Computed values

compound, space group, system, theory, remark, result, experiment
chalcopyrite CdGeAs2, I-42d, temperature: 300, r2SCAN+rVV10, -, κL along c at 300 K (r2SCAN-BTE) 7.03 W/m·K, "thermal conductivity 4.8 W/(m K) (chalcopyrite, 300 K)"
hexagonal potassium antimonide, -, -, HSE06+D3, -, net spin moment 0.00 Bohr magnetons per atom, -
InTe (indium monotelluride), "R3m, no. 160", -, an optimally tuned hybrid (PBE-based), -, optimally tuned short-range exact-exchange fraction 27.1 %; Wannier function spread (tuning orbital) 3.81 Å², -
HfPd5 intermetallic, "Cmmm, no. 65", -, "the Boltzmann equation for a metal (on r2SCAN's electron-phonon coupling, with PBEsol's spin-orbit correction)", -, "electron λ_mfp (300 K, r2SCAN, any SOC correction applied) 27.8 nm; resistivity due to phonon scattering at 300 K, calculated with the r2SCAN functional and any correction for spin-orbit interaction 6.93 μΩ cm; electrical resistivity of a square nanowire 8 nm wide at 300 K (r2SCAN, with any SOC correction) 27.9 μΩ cm; r2SCAN Drude scattering time τ of electrons at 300 K, including any SOC correction 41.0 fs; electrical resistivity anisotropy ratio (max/min) 1.52; intrinsic (phonon-limited) resistivity along the easy transport direction at 300 K 6.04 μΩ cm", -
WTiZnBa3O9, "P63mc, no. 186", -, "r2SCANh, of the electrons alone, at long wavelengths", -, optical birefringence 0.018; refractive index n 2.043, -
potassium indium selenide (KInSe2), "I-42d, no. 122", -, r2SCAN+rVV10, -, net spin moment 0.00 Bohr magnetons per atom, -
CrP2O7, "P21, no. 4", -, r²SCAN, -, theoretical energy gap 0.47 eV, -
CaLaCrMoO6, Pc, (111) surface, r²SCAN, may be polar, E_surf 1.44 J/m2, -
lutetium sulfide (Lu3S4), "Cmmm, no. 65", -, r²SCAN, -, net spin moment 0.00 Bohr magnetons per atom, -
ferroelectric barium aluminate, -, -, r2SCANh, -, theoretical smallest valence-to-conduction band separation at the same k-point 5.65 eV; bandgap calculated with spin–orbit coupling (SOC) 5.60 eV; mass per unit volume 4.10 g/cc; signed distance to the hull of all other phases (positive above) -24 meV atom⁻¹, "optical gap 6.5 eV (roughly, at 10 K, by ultraviolet excitation spectroscopy, on a powder)"
Bi3Te, Pmmm, -, LDA, -, E_f -0.04 eV/atom, -
AlSiSe3, "P-31m, no. 162", -, r2SCAN+D4, -, "r2SCAN phonon thermal conductivity in the a direction at 300 K from Boltzmann transport theory 10.86 W/m·K; lattice thermal conductivity along the b axis at 300 K (BTE, r2SCAN) 10.86 W/m·K; κL along c at 300 K (r2SCAN-BTE) 1.31 W/m·K; relative weight of four-phonon processes in the scattering of heat-conducting phonons at 300 K (r2SCAN Boltzmann transport) 3.9 %; phonon mean free path at 50% cumulative lattice thermal conductivity at 300 K (BTE, r2SCAN) 55.9 nm; Tr(κL)/3 of the isotopically pure material at 300 K (BTE, r2SCAN functional) 7.87 W/m·K", -